Crystal & Space group & Case & Functional & Remark & Result & experiment \\
\hline
Cs4CdZnGe2 & C2/m & +3% biaxial strain in the (001) plane & r²SCAN & - & maximum distance from Ge to its first-shell neighbors 2.599 Å; strain perpendicular to the (001) plane -2.941 % & - \\
RuTi$_3$Al$_4$ & P4/mmm & - & TM & - & density of states within about 0.2 eV of the Fermi energy 0.880 states/eV per atom & - \\
W$_2$Ta$_2$C$_3$ & C2/m & - & GGA-PBEsol & - & Debye characteristic temperature from elastic data 486.0 K & - \\
FeSb$_2$O$_6$ & P4$_2$/mnm & - & r²SCAN & - & lattice parameter along the a axis 4.683 Å; cell parameter along the c axis 9.414 Å; ρ 6.359 g/cm3; nearest-neighbor distance averaged over all atoms 2.011 Å & - \\
GaBiSe2 & R-3m & on the lattice of GaBiTe2 & GGA-PBEsol & - & density of states within about 0.2 eV of the Fermi energy 0.020 states/eV per atom & - \\
Al$_4$B$_2$N$_2$As$_3$P & P1 & P = 5 GPa & HSE & - & mean atomic volume 14.2 Å3/atom & - \\
CaMgSn2Al & I-4m2 & - & optPBE-vdW & - & mean atomic volume 26.5 Å3/atom & - \\
Ba$_2$AlAgO$_4$ & P4/mmm & - & GGA-PBEsol & - & enthalpy of formation -2.39 eV per atom & - \\
MgTaRuAu & F$\bar{4}$3m & - & GGA-PBEsol & - & enthalpy of formation -0.11 eV per atom & - \\
C15 NbCo$_2$ & - & - & r2SCAN-L & - & mean atomic volume 12.5 Å3/atom & volume = 12.95 Å³/atom (diffraction) \\
PbSi$_4$C$_5$ & Cm & - & GFN1-xTB (tight binding) & - & hole effective mass (harmonic mean over directions) 1.273 mₑ; isotropic shear modulus μ (Hill approximation) 117.0 GPa; Young's modulus E in the Hill approximation 289.3 GPa; polycrystalline Poisson's ratio ν (Hill average) 0.236; polycrystalline longitudinal sound velocity 8.100 km/s & - \\
delta-HfN & - & - & MACE-MPA-0 (machine-learned potential) & - & isotropic shear modulus μ (Hill approximation) 128.6 GPa; Young's modulus E in the Hill approximation 335.1 GPa; relative energy E$_{rel}$ (reference: P63/mmc structure) -34.75 meV atom⁻¹; polycrystalline Poisson's ratio ν (Hill average) 0.303; polycrystalline longitudinal sound velocity 5.758 km/s; shear sound speed (polycrystalline) 3.061 km/s & shear modulus = 174 GPa (rock salt), Young's modulus = 498 GPa (rock salt, orientation average from single-crystal elastic constants), Poisson's ratio = 0.25 (cubic) \\
HfZrNi$_2$Si$_4$ & P4mm & P = 2 GPa & r2SCAN+SOC & - & density of states within about 0.2 eV of the Fermi energy 0.568 states/eV per atom & - \\
Ni$_3$Ge$_4$ & R$\bar{3}$m & - & r²SCAN & - & ρ 7.727 g/cm3; nearest-neighbor distance averaged over all atoms 2.393 Å; lattice parameter along the a axis 3.748 Å; cell parameter along the c axis 24.73 Å; mean Ni-site bond distance (CN = 8) 2.437 Å & - \\
BeCdZn$_2$TeSe$_3$ & Pm & - & SevenNet-0 (machine-learned potential) & - & lowest ω$_{opt}$(Γ) (< 0 if imaginary) 12.19 1/cm & - \\
Cd5ZnSSe5 & P3m1 & -3% biaxial strain in the (0001) plane, other dimensions held & r²SCAN & - & conduction-band effective mass 0.12 mₑ & - \\
Cd$_2$Sn$_2$AsSb$_3$ & C2 & - & SG4 & - & enthalpy of formation 0.03 eV per atom & - \\
Hf2ZrVN4 & Pmmm & - & MS1 & - & net magnetic moment μ 0.27 μB per atom & - \\
InPbSb & P6$_3$mc & in the InSnSb lattice & r²SCAN & - & density of states within about 0.2 eV of the Fermi energy 0.367 states/eV per atom & - \\
ordered Sn$_{0.5}$Si$_{0.5}$Pb$_6$ & R3m & - & HSE & - & calculated energy gap 0.00 eV & - \\
C7H8As2O2 & Cc & - & HSE06+D3 & doubtful & hole effective mass (harmonic mean over directions) 2.900 mₑ & - \\
SrPd$_2$In & Pmma & +2% (001) biaxial strain, out-of-plane dimension fixed & GGA-PBEsol & - & density of states within about 0.2 eV of the Fermi energy 0.420 states/eV per atom; strain-induced change in total energy 8.481 meV atom⁻¹; average in-plane stress (tensile positive) 2.958 GPa & - \\
LiCa$_2$RuO$_6$ & I4/m & +0.8% [110] uniaxial strain & PBEsol+DMFT & - & largest persistent d-electron local moment in the paramagnet 0.525 Bohr magnetons; maximum equal-time d-shell moment 1.751 Bohr magnetons; quasiparticle mass enhancement 1.336 & - \\
CsUF$_6$ & R$\bar{3}$ & - & HISS & - & elastic stiffness coefficient c$_{44}$ 2.99 GPa; maximum local spin moment 0.855 Bohr magnetons; polycrystalline Poisson's ratio ν (Hill average) 0.231; polycrystalline longitudinal sound velocity 1.755 km/s; shear sound speed (polycrystalline) 1.039 km/s; Debye characteristic temperature from elastic data 124.5 K & - \\